Within PBE+D4, CsCl-type CsAu (+2.4% uniaxial strain along [001], other dimensions held) (remark: without LO-TO splitting) is found to have a highest zone-center phonon of 54 cm⁻¹.
BaZrO₃ (I4/mcm, no. 140) was studied in rigid-ion Morse (force field) (remark: doubtful: the result may have an error that comes from the set-up or the analysis; without LO-TO splitting), where its highest zone-center phonon equals 815 cm⁻¹. As measured, BaZrO3 (cubic perovskite, Pm-3m) has a highest zone-centre phonon of 516 cm⁻¹ (single crystal, infrared reflectivity with Kramers-Kronig analysis).
Within SCAN, Al₂AsP (P-4m2, no. 115) (remark: without LO-TO splitting) is found to have a highest zone-center phonon of 420 cm⁻¹.
CoNi₂Fe₂ (R3m, no. 160) was studied in PET-OMat-S (machine-learned potential) (remark: without LO-TO splitting), where its highest zone-center phonon equals 283 cm⁻¹.
SrCaTiSnO₆ (Pmm2, no. 25) was studied in r2SCAN (remark: without LO-TO splitting), where its highest zone-center phonon equals 824 cm⁻¹.
In₂PSb (P3m1, no. 156) was studied in PET-OMAD-S (machine-learned potential) (remark: without LO-TO splitting), where its highest zone-center phonon equals 289 cm⁻¹.
Al5PAs4 (R3m) was studied in GFN1-xTB (tight binding) (remark: without LO-TO splitting), where its highest zone-center phonon equals 418 cm⁻¹.
NaCl-type TmAs was studied in PBEsol (remark: without LO-TO splitting), where its highest zone-center phonon equals 171 cm⁻¹.
Within PBEsol, InGaS₂ (I222, no. 23) (remark: without LO-TO splitting) is found to have a highest zone-center phonon of 354 cm⁻¹.
AlB2-type HfB2 (P6/mmm) (at 16 GPa) was studied in PBE (remark: without LO-TO splitting), where its highest zone-center phonon equals 868 cm⁻¹.
anti-CdCl2-type Cs₂O (+2.4% biaxial strain in the (0001) plane, other dimensions held) was studied in PBEsol (remark: without LO-TO splitting), where its highest zone-center phonon equals 273 cm⁻¹.
Within r2SCAN, GeSi3O8 (Immm) (+6.75% shear strain between [010] and [100]) (remark: without LO-TO splitting) is found to have a highest zone-center phonon of 945 cm⁻¹.
Within vdW-DF-C09, Au₃Cd (Pm-3m, no. 221) (remark: without LO-TO splitting) is found to have a highest zone-center phonon of 167 cm⁻¹.
Within PBE, Ag₂Se (Fm-3m, no. 225) (-2.4% biaxial strain in the (001) plane) (remark: without LO-TO splitting) is found to have a highest zone-center phonon of 76 cm⁻¹.
InBN₂ (R3m, no. 160) was studied in PBEsol (remark: without LO-TO splitting), where its highest zone-center phonon equals 1151 cm⁻¹.
In₂GaSb₃ (Imm2, no. 44) was studied in MACE-MPA-0 (machine-learned potential) (remark: without LO-TO splitting), where its highest zone-center phonon equals 196 cm⁻¹.